{"formula": "Mg4ZnSe5", "sg": "#160", "xc": "DFT (PBEsol)", "cell volume per atom [Å^3/atom]": 25.4}
{"formula": "Bi2AlGaO6", "sg": "#8", "xc": "revPBE0", "cell volume per atom [Å^3/atom]": 12.9}
{"formula": "TaAgAl", "sg": "#74", "xc": "DFT (PBEsol)", "cell volume per atom [Å^3/atom]": 16.0}
{"formula": "MgAg2SnSe4", "sg": "#121", "case": "(100) in-plane biaxial strain of +1%", "xc": "HSE06 hybrid DFT", "cell volume per atom [Å^3/atom]": 27.8}
{"formula": "Ti2Rh", "sg": "#139", "case": "(001) in-plane biaxial strain of -3.6%", "xc": "r2SCAN meta-GGA", "cell volume per atom [Å^3/atom]": 14.7}
{"formula": "NbVPd2", "sg": "P4/mmm", "xc": "HSE06 hybrid DFT", "cell volume per atom [Å^3/atom]": 14.9}
{"formula": "Ag2VPO6", "sg": "C2/m", "case": "+2% biaxial strain in the (010) plane", "experiment": "unstrained Ag2VPO6 (C2/m): volume 12.33 Å³/atom (diffraction)", "xc": "DFT (PBEsol)", "cell volume per atom [Å^3/atom]": 12.6}
{"formula": "CoNiGe2Si2", "sg": "#166", "xc": "HISS", "cell volume per atom [Å^3/atom]": 13.3}